Calculated properties

Crystal	Space group	Case	Functional	Result	observed
tetradymite-type Sb2Te2Se	R-3m	-	r2SCAN+rVV10	formation energy per atom -0.20 eV per atom	-
monoclinic SbO₅As	P2₁/c, #14	-	r2SCAN+rVV10	vertical energy gap from the conduction band edge to the next band up 2.10 eV; closest approach in energy of the top valence band to the next lower band around the VBM 0.00 eV; smallest principal effective mass of holes 4.76 m_0; highest hole effective mass in any crystal direction 19.97 m_0; splitting between the spin-up and spin-down valence band maxima 0.00 eV; vertical energy spacing from the valence band edge to the next band below 0.08 eV	-
UO2(SeO4)	P21/c	(001) surface	r2SCAN+rVV10	ionisation potential from a semi-local functional 8.80 eV; electron affinity χ from a semilocal functional 6.19 eV	-
rhombohedral bismuth magnesium tantalum oxide BiMg₂TaO₆	R3, #146	-	HSE	calculated smallest valence-to-conduction band separation at the same k-point 3.84 eV; calculated band gap with SOC 3.31 eV	-
monoclinic Sn₅Ni₄CoZr₃Sc₂	C2, #5	(312̄) slab	r²SCAN	surface energy γ 1.79 J/m^2	-
cubic Lu₃Ba₄LiH₆O₆	Im3̄m, #229	-	an estimate of Ce³⁺'s light (r2SCAN+U ΔSCF and a learned potential's force constants, scaled to measurement)	predicted energy of the 5d–4f luminescence of Ce³⁺ 1.62 eV	-
Li2MgCl4	Cmmm	-	r2SCAN+rVV10	net spin moment 0.00 μB per atom	-
Ca2Al2Sn2O9	Pbcn	-	HSE	volume per atom 12.3 Å^3/atom	volume 12.25 Å³/atom (293 K, diffraction)